At the DFT-HSE06 level, BaRhCoP2 [I-4m2] shows a single-crystal elastic constant C33 of 136.2 GPa, a single-crystal elastic constant C44 of 53.24 GPa, an isotropic Poisson ratio (VRH) of 0.233, an aggregate compressional wave velocity V_P of 5.354 km/s, an aggregate shear-wave velocity V_S of 3.158 km/s and a Debye characteristic temperature from elastic data of 395.0 K. According to GW (G₀W₀@r2SCAN), hexagonal barium dibromide [P-62m] (+3% axial strain in the [1-100] direction) has a theoretical smallest direct gap of 6.008 eV. According to r2SCAN+D3(BJ)-ATM+SOC, hexagonal La2CSe [P63/mmc] has a theoretical electronic band gap of 0.16 eV. At the DFT-r2SCAN level, trigonal Ca3STe2 [P-3m1] shows an atomic volume of 29.2 Å^3/atom. At the DFT-r2SCAN level, tetragonal Er2AsO2 [I4/mmm] shows an atomic volume of 17.8 Å^3/atom. According to DFT (LDA), InAl6Sb3As4 [C2/m] (at 8 GPa) has a D(E) averaged from about 0.4 eV below to about 0.4 eV above E_F of 0.333 states/eV per atom. At the MACE-MPA-0 (machine-learned potential) level, ScHfRuNi [F-43m] shows an atomic volume of 16.4 Å^3/atom. At the PET-OMat-S (machine-learned potential) level, rhombohedral lanthanum iron oxide (-3% axial strain in the [0001] direction) shows an atomic volume of 12.3 Å^3/atom. Experiment gives unstrained LaFeO3 (Pnma) a volume of 12.10 Å³/atom (50 K, diffraction). According to DFT-PBEsol, rhombohedral NaLuS2 (sodium lutetium sulfide) [R-3m] (-3% isotropic strain within the (0001) plane) has a min. optical phonon freq. at Γ (imag. as negative) of 126.8 cm⁻¹, an average electronic part of the relative permittivity of 5.699, a zero-frequency electronic refractive index (directional average) of 2.387 and an optical birefringence (extraordinary minus ordinary) of -0.357. According to DFT-PBEsol, tetragonal MgLaGe2 [P4/mmm] (in the MgLaSn2 lattice) has a D(E) averaged from about 0.2 eV below to about 0.2 eV above E_F of 0.580 states/eV per atom and a mean magnitude of the group velocity on the Fermi surface of 6.328 10⁵ m/s. At the WC level, monoclinic AgBSe2 [Cc] (under an applied pressure of 4 GPa) shows an atomic volume of 18.6 Å^3/atom. According to DFT-HSE06, monoclinic Na2YScS4 [P2/m] (remark: doubtful) has an average electron effective mass of 0.61 m0. According to DFT-r2SCAN, tetragonal LaPtAs [I41md] (-1.5% isotropic strain within the (110) plane) has a theoretical electronic band gap of 0.00 eV. At the r2SCAN+D3(BJ) level, rhombohedral MgSnBr6 [R-3] (+1.5% isotropic strain within the (0001) plane) shows a min. optical phonon freq. at Γ (imag. as negative) of 55.81 cm⁻¹, an average electronic part of the relative permittivity of 4.465 and a zero-frequency electronic refractive index (directional average) of 2.113. At the HISS level, tetragonal Ba2TaSnO6 [P4/mmm] (under uniaxial strain of +1.5% in the [110] direction, other dimensions fixed) shows a theoretical electronic band gap of 0.00 eV. At the DFT-r2SCAN level, orthorhombic Ca2Mg2Se3S [Amm2] shows an atomic volume of 24.8 Å^3/atom.